CaMnO3 in Pnma by r2SCAN+U -> heat of formation -2.54 eV/atom; vs experiment: formation enthalpy -1238 kJ/mol (powder)
CrPdCsF6 in I-4m2 by DFT-PBE -> maximum on-site magnetic moment 2.07 μB, magnetization 0.00 T, absolute spin polarisation at the Fermi level 0.0 %
FeLaSiO5 in C2/c by r2SCAN+U -> magnetic moment 0.00 μB per atom
BaMn4SiP2 in P4/mmm by DFT (r2SCAN) -> magnetic moment 0.00 μB per atom
Cd2Mg2SeS3 in Pmc21 by hybrid DFT (HSE06) -> computed direct gap E_g^dir 2.54 eV
chalcopyrite AgAlSe2 in I-42d by DFT-PBE -> computed energy band gap 1.10 eV; vs experiment: band gap 2.55 eV (chalcopyrite)
Pd4BiTe7 in P3m1 by optB86b-vdW -> magnetic moment 0.00 μB per atom
BiFeO3 in P63/mmc by r2SCAN+U -> magnetic moment 0.00 μB per atom; vs experiment: BiFeO3 (perovskite): saturation moment per atom 0.01 μB (in a saturating field, 5 K, weak ferromagnetism of canted antiferromagnet, epitaxial film, SQUID magnetometry)